Calculations on AcLiPH (P4/nmm) with PBEsol yield a lowest optical-branch frequency at the BZ center (negative for an imaginary mode) of 79.51 cm^-1. With r2SCAN, we obtain for NiTiGe (Pnma) (+1.5% biaxial strain in the (001) plane) a cell volume per atom of 14.0 Å³ per atom. With LAK, we obtain for Pb₂SnSSe₂ (P3̄m1) a cell volume per atom of 29.8 Å³ per atom. With PBEsol, we obtain for Ca₃S₂Te (P3̄m1) (-0.75% biaxial strain in the (0001) plane) (remark: without LO-TO splitting) a top zone-centre optical mode of 294 cm^-1. With r2SCAN, we obtain for Zr₄N (Cmmm) a DOS near EF (about ±0.2 eV) of 0.582 states/eV per atom, an intraband plasma frequency ωp (isotropic average) of 2.671 eV and a direction-averaged resistivity scaling figure of merit (ρ0λ) of 23.21 10⁻¹⁶ Ω m². Calculations on ordered AlP₀.₂₅As₀.₂₅Sb₀.₅ (Amm2) with PBEsol yield a calculated minimum vertical band gap of 0.582 eV. Calculations on tin sesquisulfide (C2/m) with r²SCAN+rVV10 yield a cell volume per atom of 23.1 Å³ per atom. In experiments on Sn2S3 (Pnma), the volume is 23.28 Å³/atom (diffraction). Calculations on BiAsS3 (Pmn21) with vdW-DF2 (remark: doubtful) yield an orientationally averaged effective hole mass (harmonic average) of 1.108 m_0. Calculations on ScAgS₂ (P4̄m2) with vdW-DF yield an electron band mass of 1.51 m_0. With HSEsol, we obtain for Zr₂PtS₃Se₃ (P3m1) a calculated band-gap energy of 0.81 eV. With PBEsol, we obtain for ordered Sc₀.₂₅Al₀.₇₅N (P3m1) (-3% biaxial strain in the (0001) plane) a calculated band-gap energy of 2.88 eV. With PBEsol, we obtain for NiCo₃Ta₂ (R3̄m) a cell volume per atom of 12.3 Å³ per atom. With HISS+SOC, we obtain for Ru₃HfB (Pm3̄m) a calculated band-gap energy of 0.00 eV. Calculations on CrAlCl6 (R-3) with PBEsol yield an E_f of -1.26 eV/atom. With PBEsol, we obtain for Ga₄Rh₃Ru (P4/mmm) an E_f of -0.64 eV/atom. With PET-OMat-S (machine-learned potential), we obtain for Sn3MgSe2Te2 (R3m) an E_f of -0.51 eV/atom.